Task: estimate the DFT-HSE06 result for Si4BC4S (space group P3m1).
Answer: calculated band-gap energy 2.69 eV

Q: What does DFT-PBE give for thorium hafnium oxide (ThHf2O6) (space group P42/mnm)?
A: The volume is 14.3 Å³ per atom.

Q: What does DFT-r2SCAN give for lithium neodymium ruthenium oxide (LiNd2RuO6) (space group P21/c) (remark: 4f moments left out)?
A: The magnetic moment is 0.00 μB per atom.

Task: estimate the r2SCAN+rVV10 result for Tl3SbTeSe2 (space group P212121).
Answer: formation energy from the elements -0.37 eV per atom

Q: What does DFT-PBE give for IrSn intermetallic (space group P6/mmm)?
A: The volume is 20.3 Å³ per atom.
Experimentally, IrSn (P63/mmc) has a volume of 19.05 Å³/atom (diffraction).

Task: estimate the DFT-PBE result for yttrium tungsten oxide (Y6WO12) (space group R-3).
Answer: formation energy from the elements -3.34 eV per atom
Experimentally, it has a formation enthalpy of -6694 kJ/mol.

Task: estimate the r2SCAN+rVV10 result for cobalt vanadium chloride (CoVCl4) (space group Cmcm).
Answer: formation energy from the elements -1.36 eV per atom

Task: estimate the DFT-r2SCAN result for Mn3Ge2Sb (space group P63/mmc).
Answer: mass per unit volume 6.62 g/cm^3, cohesive energy (E_coh) 3.46 eV per atom and DOS at the Fermi level 0.333 per eV per atom

Task: estimate the DFT-r2SCAN result for Cd5Al3B4 (space group P-6m2).
Answer: formation energy from the elements 0.04 eV per atom

Task: estimate the DFT-r2SCAN result for Ga2SiSe4 (space group I222).
Answer: calculated lowest direct bandgap 2.47 eV

Task: estimate the r2SCAN+rVV10 result for Rb4Pb2Ti3O7 (space group P-1).
Answer: volume 22.1 Å³ per atom

Q: What does DFT-HSE06 give for potassium thallium silver sulfide (KTlAg2S2) (space group Pm)?
A: The calculated band-gap energy is 1.87 eV.